Simulation summary

[PET-MAD-S 1.6 (machine-learned potential)] wurtzite CdTe (P63mc): shear modulus (VRH average) = 13.23 GPa, E_Hill = 35.56 GPa, elastic stiffness c11 = 56.78 GPa, elastic stiffness c12 = 30.50 GPa, elastic stiffness c13 = 25.45 GPa, elastic stiffness c33 = 64.87 GPa [measured: CdTe (F-43m): shear modulus = 14.2 GPa, Young's modulus = 37.3 GPa]
[PET-OMat-S (machine-learned potential)] Sc₃MoN (#221): shear modulus (VRH average) = 54.89 GPa, E_Hill = 141.8 GPa, elastic stiffness c11 = 181.4 GPa, elastic stiffness c12 = 79.13 GPa, elastic stiffness c44 = 57.56 GPa
[PET-OMAD-S+D3(BJ) (machine-learned potential)] ordered In₀.₅Ga₀.₅S (#187): shear modulus (VRH average) = 17.51 GPa, E_Hill = 45.61 GPa, elastic stiffness c11 = 91.23 GPa, elastic stiffness c12 = 33.15 GPa, elastic stiffness c13 = 16.57 GPa, elastic stiffness c33 = 51.43 GPa
[GFN1-xTB (tight binding)] CuAu-ordered GaP₀.₅As₀.₅ (#115), constrained to the Al₂PAs lattice: shear modulus (VRH average) = 37.62 GPa, E_Hill = 99.35 GPa, elastic stiffness c11 = 151.2 GPa, elastic stiffness c12 = 50.68 GPa, elastic stiffness c13 = 75.43 GPa, elastic stiffness c33 = 124.2 GPa
[rev-vdW-DF2] Janus SnSSe (P3m1): shear modulus (VRH average) = 19.77 GPa, E_Hill = 49.50 GPa, elastic stiffness c11 = 108.1 GPa, elastic stiffness c12 = 30.06 GPa, elastic stiffness c13 = 15.03 GPa
[PET-MAD-S 1.6 (machine-learned potential)] Cd₃AsP (#67): shear modulus (VRH average) = 20.09 GPa, E_Hill = 53.95 GPa
[MACE-MPA-0 (machine-learned potential)] AlYO₃ (#156) (remark: doubtful: it relaxed to a cell whose proportions differ from the given one's by over 8%): shear modulus (VRH average) = 43.44 GPa, E_Hill = 111.0 GPa, elastic stiffness c11 = 259.8 GPa, elastic stiffness c12 = 105.4 GPa, elastic stiffness c13 = 29.02 GPa, elastic stiffness c33 = 73.79 GPa
[SevenNet-0 (machine-learned potential)] Sr2OI2 (Cmmm): shear modulus (VRH average) = 10.93 GPa, E_Hill = 29.10 GPa, Poisson's ratio (Voigt–Reuss–Hill average) = 0.332, longitudinal sound speed in the polycrystalline material = 3.044 km/s, polycrystalline shear wave velocity = 1.528 km/s, ΘD (elastic) = 161.4 K
[PBEsol] ordered In₀.₅Sc₀.₂₅Al₀.₂₅N (#6): shear modulus (VRH average) = 56.92 GPa, E_Hill = 151.6 GPa
[PET-OMat-S (machine-learned potential)] RhCoAl₂ (#12) (remark: not the ground state): shear modulus (VRH average) = 62.88 GPa, E_Hill = 165.8 GPa, Poisson's ratio (Voigt–Reuss–Hill average) = 0.318, longitudinal sound speed in the polycrystalline material = 5.927 km/s, polycrystalline shear wave velocity = 3.062 km/s, ΘD (elastic) = 430.1 K
[PET-MAD-S 1.6 (machine-learned potential)] PdAu₂In₃ (#160): shear modulus (VRH average) = 5.14 GPa, E_Hill = 15.11 GPa, elastic stiffness c11 = 89.61 GPa, elastic stiffness c12 = 82.52 GPa, elastic stiffness c13 = 72.57 GPa, elastic stiffness c33 = 96.35 GPa
[MACE-MPA-0 (machine-learned potential)] In₂AlAs₃ (#6): shear modulus (VRH average) = 24.13 GPa, E_Hill = 63.67 GPa, Poisson's ratio (Voigt–Reuss–Hill average) = 0.319, HV (empirical estimate) = 3.643 GPa, longitudinal sound speed in the polycrystalline material = 4.323 km/s, polycrystalline shear wave velocity = 2.227 km/s
[PBEsol] zinc-blende CdSe: shear modulus (VRH average) = 15.36 GPa, E_Hill = 41.95 GPa, elastic stiffness c11 = 63.74 GPa, elastic stiffness c12 = 46.30 GPa, elastic stiffness c44 = 22.43 GPa [measured: CdSe (F-43m): Young's modulus = 53 GPa (film, on GaSb (211)B substrate, nanoindentation); CdSe (P63mc): shear modulus = 15.3 GPa]
[SevenNet-l3i5 (machine-learned potential)] Bi₂CS (#8) (remark: doubtful: this method may have relaxed the cell to another structure than the given one): shear modulus (VRH average) = 44.90 GPa, E_Hill = 119.7 GPa, Poisson's ratio (Voigt–Reuss–Hill average) = 0.333, longitudinal sound speed in the polycrystalline material = 4.453 km/s, polycrystalline shear wave velocity = 2.228 km/s, ΘD (elastic) = 268.8 K
[MACE-MPA-0 (machine-learned potential)] Co4Ag5Sn3 (P3m1): shear modulus (VRH average) = 18.24 GPa, E_Hill = 51.50 GPa, elastic stiffness c11 = 164.3 GPa, elastic stiffness c12 = 92.58 GPa, elastic stiffness c13 = 71.19 GPa, elastic stiffness c33 = 109.0 GPa
[PBEsol] AgGaSeTe (I212121): shear modulus (VRH average) = 17.68 GPa, E_Hill = 47.74 GPa
[PET-OMat-S (machine-learned potential)] Bi2RuFeO6 (R3): shear modulus (VRH average) = 33.13 GPa, E_Hill = 89.86 GPa, elastic stiffness c11 = 187.6 GPa, elastic stiffness c12 = 127.6 GPa, elastic stiffness c13 = 70.85 GPa, elastic stiffness c33 = 104.2 GPa
[PET-MAD-S 1.6 (machine-learned potential)] ordered Cs₀.₅Na₀.₅F (#123): shear modulus (VRH average) = 13.72 GPa, E_Hill = 35.97 GPa, elastic stiffness c11 = 50.82 GPa, elastic stiffness c12 = 28.22 GPa, elastic stiffness c13 = 15.23 GPa, elastic stiffness c33 = 66.36 GPa
[PET-OMat-S (machine-learned potential)] ordered Zr₀.₅Ti₀.₅C (#59): shear modulus (VRH average) = 154.7 GPa, E_Hill = 377.1 GPa
[MACE-MPA-0 (machine-learned potential)] LaSm (R-3m): shear modulus (VRH average) = 19.30 GPa, E_Hill = 47.47 GPa, elastic stiffness c11 = 58.97 GPa, elastic stiffness c12 = 15.80 GPa, elastic stiffness c13 = 11.91 GPa, elastic stiffness c33 = 66.23 GPa
[PBE] ordered In₀.₅Ga₀.₅P₀.₅As₀.₅ (#25): shear modulus (VRH average) = 34.67 GPa, E_Hill = 86.97 GPa
[r²SCAN] zinc-blende GaP: shear modulus (VRH average) = 56.01 GPa, E_Hill = 139.2 GPa, elastic stiffness c11 = 142.9 GPa, elastic stiffness c12 = 64.05 GPa, elastic stiffness c44 = 70.84 GPa [measured: shear modulus = 56.5 GPa, Young's modulus = 142.9 GPa (zincblende, isotropic polycrystal average), C11 = 141.2 GPa (single crystal, 300 K), C12 = 62.5 GPa (cubic, single crystal), C44 = 70.33 GPa (single crystal, 300 K)]
[SevenNet-l3i5 (machine-learned potential)] HfTaC2 (P4/mmm), on the lattice of TiTaC2: shear modulus (VRH average) = 211.6 GPa, E_Hill = 543.0 GPa, elastic stiffness c11 = 673.6 GPa, elastic stiffness c12 = 382.1 GPa, elastic stiffness c13 = 187.0 GPa, elastic stiffness c33 = 899.2 GPa [measured: unstrained HfTaC2 (alloy, Fm-3m): Young's modulus = 549 GPa (95.7% dense)]
[MACE-MPA-0 (machine-learned potential)] HfNbC₂ (#74): shear modulus (VRH average) = 195.2 GPa, E_Hill = 482.1 GPa, maximum phonon frequency at Γ (simulation cell) = 717.6 cm⁻¹, energy difference ΔE with respect to the R-3m ordered configuration = 6.863 meV atom⁻¹